Computed values

1. NiSi (space group Pmmn): PBEsol unit-cell parameter a 2.966 angstrom, b lattice parameter 3.253 angstrom, unit cell dimension c 4.686 angstrom, theoretical density 6.374 g/cm³, mean nearest-neighbour (NN) spacing 2.340 angstrom, minimum interatomic distance 2.340 angstrom [expt.: a = 3.021 Å (synchrotron powder XRD, on the paper's own axes); NiSi (Pnma): density 5.927 g/cm³ (X-ray)]
2. BeO (space group P42/mnm): Tersoff (force field) volume per atom 7.9 Å³ per atom [expt.: volume 6.97 Å³/atom (diffraction)]
3. As4SeS (space group #156): rev-vdW-DF2 DOS near EF (about ±0.4 eV) 0.379 states/eV per atom
4. Mo2PAs3 (space group #8): r2SCAN DOS near EF (about ±0.4 eV) 0.305 states/eV per atom